Computed values

We ran r2SCAN on LaGeNO2 (space group I212121) and found that its calculated direct band gap is 0.445 eV.
We ran PBEsol+D3(BJ) on In3Ga2AlAs6 (space group Cm) (remark: doubtful: it includes the strain energy of another functional's geometry) and found that its ΔE_f is -0.20 eV/atom.
We ran PBEsol on Rb2Pt3S4 (space group Fmmm) and found that its atomic volume is 24.7 Å3/atom. Measurements on it find a volume of 25.59 Å³/atom (diffraction).
We ran r2SCAN on rock-salt BaSe (space group Fm-3m) and found that its incompressibility is 38 GPa. Experimentally, BaSe (Fm-3m) has a bulk modulus of 36 GPa (NaCl type, mean cation polyhedral modulus, equals crystal's by symmetry).
When CaBiI (space group Fmmm) is calculated with PET-OMat-S (machine-learned potential) (remark: without LO-TO splitting), the highest-frequency Γ mode without LO–TO splitting is 186 cm⁻¹.
When Hf2CoNi3Si4 (space group C222) is calculated with SevenNet-l3i5 (machine-learned potential), the minimum optical phonon frequency ω_min at the Γ point (imaginary modes negative) is 48.61 cm⁻¹.
When Mo2STe3 (space group Imm2) (+0.5% biaxial strain in the (010) plane) is calculated with rev-vdW-DF2, the harmonic average of the effective mass of holes over crystal directions is 1.533 mₑ, the E_strained − E_unstrained is 0.556 meV per atom and the average in-plane normal stress (+ tensile, − compressive) is 0.840 GPa.
When InGaS3 (space group R3c) is calculated with PBEsol+D3(BJ), the calculated band gap is 0.21 eV. As measured, InGaS3 (P61) has a band gap of 2.73 eV (imaging spectroscopic ellipsometry).
When wurtzite MgO (space group P63mc) is calculated with PBEsol, the harmonic average of the effective mass of holes over crystal directions is 0.971 mₑ.
We ran GW (G0W0@PBE) on BN (boron nitride) (space group P-6m2) and found that its calculated band gap is 5.79 eV. As measured, BN (P-6m2) has an optical gap of 6.04 eV (deep-UV cryogenic micro-photoluminescence of the exciton).
When CdSn2ZnO4 (space group Imm2) (pressurized to 3 GPa) is calculated with rev-vdW-DF2, the conduction-band effective mass is 0.70 mₑ.
When TaNbO5 (space group P1) (33% unlike-species pairs, P1 ordering) is calculated with optB88-vdW (remark: doubtful: the cells may differ in a second way, such as a distortion that only some of them made, so their differences needn't come from the stated change), the calculated band gap is 2.04 eV.
We ran HSE06 on Ba2LiScO4 (space group P4/mmm) (biaxially strained by -0.5% in the (001) plane) and found that its calculated band gap is 3.13 eV.
We ran PBE+D3(BJ) on SnWS2Se2 (space group P3m1) and found that its average DOS within approximately ±0.4 eV of the Fermi level is 0.289 states/eV per atom.
When La2TaAsO8 (space group Cm) (-3% biaxial strain in the (001) plane) is calculated with PBEsol, the a-axis length is 13.66 Å, the b-axis length is 3.789 Å, the c-axis length is 5.772 Å, the ρ is 7.357 g/cm3, the mean NN distance is 1.960 Å and the smallest first-neighbour distance of oxygen is 1.777 Å.
We ran r2SCAN+D3(BJ) on TaNb3S7Te (space group Cm) and found that its average DOS within approximately ±0.4 eV of the Fermi level is 0.599 states/eV per atom.
When ordered GaP0.5Sb0.5 (space group R3m) (pressurized to 8 GPa) is calculated with LDA, the average DOS within approximately ±0.2 eV of the Fermi level is 0.026 states/eV per atom.
When Cu2ScAlO4 (space group P2/m) is calculated with MACE-MPA-0 (machine-learned potential) (remark: without LO-TO splitting), the highest-frequency Γ mode without LO–TO splitting is 691 cm⁻¹.
When VRuSi (space group P31m) is calculated with PBEsol, the minimum optical phonon frequency ω_min at the Γ point (imaginary modes negative) is 98.16 cm⁻¹.
We ran PBEsol on a 2D slab of CuMgAsBr (remark: doubtful) and found that its work function φ is 5.39 eV.
When MgTiSe3 (space group P4mm) is calculated with SevenNet-l3i5+D3(BJ) (machine-learned potential), the atomic volume is 27.4 Å3/atom.
When NaCrO2 (space group C2/m) is calculated with PBE, the atomic volume is 10.4 Å3/atom.
We ran PW91 on ordered TiSi0.75Ge0.25 (space group P2/m) (biaxially strained by +1.2% in the (001) plane) and found that its calculated band gap is 0.00 eV.
We ran MACE-MPA-0 (machine-learned potential) on Cr3SnO8 (space group C2/m) and found that its incompressibility is 175 GPa.
When TaC (tantalum carbide) (space group F-43m) is calculated with PBE, the stiffness matrix element C44 is 90.29 GPa, the Voigt-Reuss-Hill Poisson ratio ν_VRH is 0.335, the v_L (polycrystal) is 5.447 km/s, the v_t (polycrystal) is 2.715 km/s and the Debye characteristic temperature from elastic data is 377.1 K. Experimentally, TaC (Fm-3m) has a Poisson's ratio of 0.24 (298 K) and a Debye temperature of 573 K (from elastic constants, per gram-atom of alloy).
When L10 NiFe (space group P4/mmm) (started as P4/mmm) is calculated with PBEsol (remark: doubtful: it includes the strain energy of another functional's geometry), the energy difference ΔE with respect to the P4mm phase is -25.23 meV per atom.
When delta′-niobium nitride (space group P6_3/mmc) (biaxially strained by +1% in the (0001) plane) is calculated with rSCAN, the calculated band gap is 0.00 eV. As measured, unstrained NbN (phase not stated) has a band gap of 0 eV (a metal, no gap).
When AlBN2 (space group Cm) (under biaxial strain of +1% in the (001) plane, other dimensions fixed) is calculated with PBE, the conduction-band effective mass is 0.76 mₑ.
When Ag3Sb (space group Pmmn) (+2% biaxial strain in the (010) plane) is calculated with r2SCAN, the average DOS within approximately ±0.2 eV of the Fermi level is 0.206 states/eV per atom.
We ran r2SCAN on Cd2PbGeAs4 (space group I-4) and found that its ΔE_f is -0.11 eV/atom.
We ran LDA on GdAlO3 (gadolinium aluminate) (space group P3m1) (lattice fixed to that of GdScO3) and found that its maximum atom-resolved spin moment is 6.766 Bohr magnetons. As measured, unstrained GdAlO3 (Pnma) has an ordered moment of 6.1 μB (for Gd, below 0.83 of the Néel temperature, neutron diffraction).
When cinnabar-type mercury selenide is calculated with PBEsol+D3(BJ), the calculated direct band gap is 0.574 eV. When HgSe (F-43m) is measured, the band gap is 0.0 eV (zero-gap material).